Computed values

Compound  Space group  System  Theory  Remark  Result  experiment
Cu3TeS3Cl  #160  -  r2SCAN  without LO-TO splitting  highest Γ-point phonon frequency 353 cm⁻¹  highest zone-centre phonon 359 cm⁻¹ (powder, Raman)
N2H9InP2O8  #43  p-type carriers  r2SCAN + SOC  The holes are so heavy that they may hop rather than move in bands, which the calculation assumes  thermoelectric power (TEP) at 600 K with doping of 1e+18 per cubic centimetre 815 μV/K; thermoelectric power (TEP) at 600 K with doping of 1e+19 per cubic centimetre 616 μV/K; thermoelectric power (TEP) at 600 K with doping of 1e+20 per cubic centimetre 418 μV/K; thermoelectric power (TEP) at 600 K with doping of 1e+21 per cubic centimetre 215 μV/K  -
SrGa2Se4  #66  p-type carriers  r2SCAN + SOC  -  maximum S²σ/τ at 300 K 15 ×10¹⁰ W/(m K² s); maximum S²σ/τ at 600 K 30 ×10¹⁰ W/(m K² s); maximum S²σ/τ at 900 K 40 ×10¹⁰ W/(m K² s)  -
Mg2CdSeS2  #36  conduction electrons  r2SCAN + SOC  -  thermoelectric power (TEP) at 300 K with doping of 1e+18 per cubic centimetre -315 μV/K; thermoelectric power (TEP) at 300 K with doping of 1e+19 per cubic centimetre -137 μV/K; thermoelectric power (TEP) at 300 K with doping of 1e+20 per cubic centimetre -37 μV/K  -